MACE-MPA-0 (machine-learned potential) run on SnSi3C2Ge2 (space group P3m1) finished: volume per atom = 16.0 Å³ per atom
PBEsol run on pyrochlore Lu2Zr2O7 (space group Fd-3m) finished: c44 = 83.20 GPa, ν (Hill average) = 0.281, polycrystalline longitudinal sound velocity = 6.256 km/s, speed of sound (shear waves, polycrystal) = 3.451 km/s, Debye temperature derived from elastic moduli = 491.5 K
PBEsol run on rhombohedral CdMnSSe (space group R3m, no. 160), -2% (0001) biaxial strain finished: volume per atom = 18.9 Å³ per atom
r²SCAN run on hexagonal LuCuSn (space group P63mc, no. 186), -0.8% (10-10) biaxial strain finished: density of states N(E) averaged over approximately E_F ± 0.2 eV = 0.130 states/eV per atom, strain energy = 1.750 meV per atom, mean in-plane stress (negative in compression) = -1.364 GPa
r²SCAN run on cubic RuRh (space group Pm-3m, no. 221) finished: total magnetic moment per atom = 1.12 μB per atom
PBE+D3 run on trigonal ordered GaSe0.625S0.375 (space group P3m1, no. 156) finished: conduction-band effective mass = 0.18 m_0
PBEsol+D3 run on rhombohedral ordered CdS0.6Se0.4 (space group R3m, no. 160) finished: computed minimum direct energy gap = 0.777 eV
r²SCAN run on L12 Pd3Fe (space group Pm-3m, no. 221) finished: c44 = 95.93 GPa, maximum local spin moment = 3.474 μB, ν (Hill average) = 0.334, polycrystalline longitudinal sound velocity = 5.112 km/s, speed of sound (shear waves, polycrystal) = 2.552 km/s, Debye temperature derived from elastic moduli = 349.5 K; vs expt.: C44 = 90 GPa (L12 ordered (Cu3Au type), 80 K), ordered moment = 2.72 μB (Cu3Au type, for Fe, ordered state)
PBEsol run on tetragonal ThPt2Si2 (space group I4/mmm, no. 139) finished: density of states N(E) averaged over approximately E_F ± 0.2 eV = 0.502 states/eV per atom
PBE run on CdZnS2 (space group P3m1), +4.5% biaxial strain in the (0001) plane, other dimensions held (remark: doubtful) finished: static dielectric constant ε_0 = 12.2
PBE run on orthorhombic NiSb2 (space group Pnnm, no. 58) finished: density of states N(E) averaged over approximately E_F ± 0.4 eV = 0.437 states/eV per atom
LAK run on trigonal Al3PAsSb (space group P3m1, no. 156) finished: hole effective mass (harmonic mean over directions) = 0.272 m_0
MACE-MPA-0 (machine-learned potential) run on Co2Pt5NiSi8 (space group Cm), +2% uniaxial strain along [100], other dimensions held finished: strain energy = 4.566 meV per atom, uniaxial stress (+ tensile, − compressive) = 5.112 GPa
AM05 run on monoclinic V3Mn3Sn2 (space group Pm, no. 6), at a pressure of 2.5 GPa finished: total magnetic moment per atom = 0.44 μB per atom
r²SCAN run on Sb2Se2Te, sheet, +2.25% uniaxial strain in its plane, at right angles to a shortest lattice vector, other dimensions held finished: conduction-band effective mass = 0.12 m_0
PBEsol run on tetragonal NbZrGe2O8 (space group P-4m2, no. 115), at a pressure of 1.5 GPa finished: volume per atom = 10.4 Å³ per atom
PBE run on La3ScAg4 (space group Im-3m) finished: formation enthalpy = -0.22 eV atom⁻¹
PET-MAD-S 1.6 (machine-learned potential) run on cubic CsW2N6 (space group Fd-3m, no. 227), at a pressure of 5 GPa finished: volume per atom = 16.6 Å³ per atom
MACE-MPA-0+D3(BJ) (machine-learned potential) run on rhombohedral ordered AlP0.5As0.5 (space group R3m, no. 160) (remark: without LO-TO splitting) finished: highest Γ-point phonon frequency = 412 1/cm
HSE06+D3(BJ) run on orthorhombic HfZrTi2O8 (space group Pmmm, no. 47) finished: computed band gap = 3.33 eV
PBE run on triclinic ZrTi2NbO8 (space group P-1, no. 2) finished: maximum local spin moment = 0.255 μB
PBE run on monoclinic Cd2V2O7 (space group C2/m, no. 12), -3.6% (001) biaxial strain (remark: doubtful) finished: hole effective mass (harmonic mean over directions) = 2.181 m_0
PBEsol run on orthorhombic K2SbNbO6 (space group Pmm2, no. 25) finished: computed minimum direct energy gap = 1.509 eV
r2SCAN+D3(BJ) run on zinc blende CdTe, -1% strain applied along the [111] axis finished: strain energy = 0.636 meV per atom, uniaxial stress (+ tensile, − compressive) = -0.523 GPa